Formula & Symmetry & Case & Theory & Remark & Theoretical energy band gap [eV] & observed \\
\hline
TiRh2Ga2 & P-3m1 & - & r²SCAN & - & 0.00 & - \\
CdGa₂SiAs₄ & I-42m, #121 & - & r2SCAN+rVV10 & - & 0.83 & - \\
Ag₂Te & Fd-3m, #227 & - & HSE06 & - & 0.00 & Ag2Te (P21/c): band gap 0.06 eV \\
Tm₂MgCS₂ & P-3m1, #164 & - & HSE06 & 4f levels left out & 1.16 & - \\
SrSeO₄ & P2₁/c, #14 & - & r²SCAN & - & 4.67 & - \\
MgTa₂O₆ & Pbcn, #60 & - & HSE06 & - & 4.90 & MgTa2O6 (P42/mnm): band gap 4.28 eV (absorption edge in optical transmission) \\
Li2MgTi3O8 & P63mc & - & HSE06 & - & 4.17 & - \\
ThAgAsO & P4/nmm & - & HSE06 & - & 0.41 & - \\
ScHfFeCoSi2 & Pmn21 & - & r²SCAN & - & 0.00 & - \\
Rb2Zr21O6N18 & P-62m & - & r²SCAN & - & 0.00 & - \\
LiAl5Sb5I & Pmn21 & - & HSE06 & - & 1.80 & - \\
SrLaAlTiO₆ & F-43m, #216 & - & HSE06 & - & 4.46 & - \\
Ac₄Si₂PO₈Cl & P2₁/m, #11 & - & HSE06 & - & 3.10 & - \\
LuAsO₃ & Pnma, #62 & - & r²SCAN & - & 3.13 & - \\
Mg9Hg8Br18 & P-31m & - & HSE06 & - & 1.05 & - \\
HfSnN2 & P-3m1 & no spin & HSE06 & - & 1.16 & - \\
YAsO₄ & P4/nbm, #125 & - & HSE06 & - & 5.52 & - \\
MgZn₂As₂ & P-3m1, #164 & - & HSE06 & - & 0.68 & - \\
MnV₂Se₃ & P-6m2, #187 & - & HSE06 & - & 2.17 & - \\
Mg11PtW12O48 & C2 & - & r2SCANh & - & 1.72 & - \\
Ag₃BS₃ & R3c, #161 & - & HSE06 & - & 1.59 & - \\
Cu₂GeSe₃ & Cc, #9 & - & HSE06 & - & 0.60 & band gap 0.81 eV (300 K, optical absorption edge) \\
Li₄MgO₃ & Ibca, #73 & - & HSE06 & - & 5.99 & - \\
ZnGe2I6 & P-3m1 & - & HSE06 & - & 2.27 & - \\
Mg₉Zn₂O₁₀(OH)F & P2₁/m, #11 & - & HSE06 & - & 5.23 & - \\
La₂CdSe₄ & I-42d, #122 & - & HSE06 & - & 1.97 & - \\
Cs₃CaH₅ & Immm, #71 & - & G0W0 with spin-orbit coupling & - & 4.88 & - \\
Cr₄GaB₄ & Immm, #71 & - & r²SCAN & - & 0.00 & - \\
Ge₅As₂Te₈ & P-3m1, #164 & - & HSE06 & - & 0.24 & - \\
LiMgB₃C₃ & P6₃22, #182 & - & HSE06 & - & 1.68 & - \\
MgZn₂BeTe₄ & Pc, #7 & - & HSE06 & - & 2.79 & - \\
ordered Mg₀.₆Hg₀.₄Se & I-4m2, #119 & - & r2SCAN+rVV10 & - & 0.96 & - \\